Computed values

Fr$_{5}$BiH$_{2}$ (I4/mcm, no. 140) | the RPA on the volume (on r²SCAN's orbitals) | V$_{0}$ (RPA) 43.85 Å³/atom
Co$_{2}$MnO$_{5}$(OH) (Pmn2$_{1}$, no. 31) | the RPA on the volume (on r²SCAN's orbitals) | V$_{0}$ (RPA) 8.16 Å³/atom
CsRb$_{2}$TlAt$_{4}$ (R-3m, no. 166) | the RPA on the volume (on r²SCAN's orbitals) | V$_{0}$ (RPA) 43.90 Å³/atom
AlO(OH) (Pmn2$_{1}$, no. 31) | the RPA on the volume (on r²SCAN's orbitals) | V$_{0}$ (RPA) 7.19 Å³/atom [expt.: volume 7.05 Å³/atom (diffraction)]
Ag$_{3}$GaI$_{6}$ (C2, no. 5) | the RPA on the volume (on r²SCAN's orbitals) | V$_{0}$ (RPA) 36.41 Å³/atom
SiO$_{2}$ (Cmc2$_{1}$, no. 36) | the RPA on the volume (on r²SCAN's orbitals) | V$_{0}$ (RPA) 16.23 Å³/atom [expt.: SiO2 (P3221): volume 12.56 Å³/atom (diffraction)]
Na2NiCoO4 (Imma) | the RPA on the volume (on r²SCAN's orbitals) | V$_{0}$ (RPA) 9.46 Å³/atom
Na2CoAlO4 (R-3m) | the RPA on the volume (on PBEsol's orbitals) | V$_{0}$ (RPA) 9.50 Å³/atom
Ru$_{7}$Si$_{8}$ (P1, no. 1) | the RPA on the volume (on r²SCAN's orbitals) | V$_{0}$ (RPA) 13.51 Å³/atom
Li5CuO3 (Cccm) | the RPA on the volume (on r²SCAN's orbitals) | V$_{0}$ (RPA) 8.86 Å³/atom
MgCN2 (Pnma) | the RPA on the volume (on r²SCAN's orbitals) | V$_{0}$ (RPA) 10.50 Å³/atom
KTi₂F₇ (#10) | the RPA on the volume (on r²SCAN's orbitals) | V$_{0}$ (RPA) 13.29 Å³/atom
Pt3AlO2 (P-3m1) | the RPA on the volume (on r²SCAN's orbitals) | V$_{0}$ (RPA) 12.14 Å³/atom
ThC (P-3m1, no. 164) | the RPA on the volume (on r²SCAN's orbitals) | V$_{0}$ (RPA) 19.09 Å³/atom [expt.: ThC (Fm-3m): volume 24.46 Å³/atom (diffraction)]
ThCo$_{2}$Si$_{2}$ (I4/mmm, no. 139) | the RPA on the volume (on r²SCAN's orbitals) | V$_{0}$ (RPA) 15.70 Å³/atom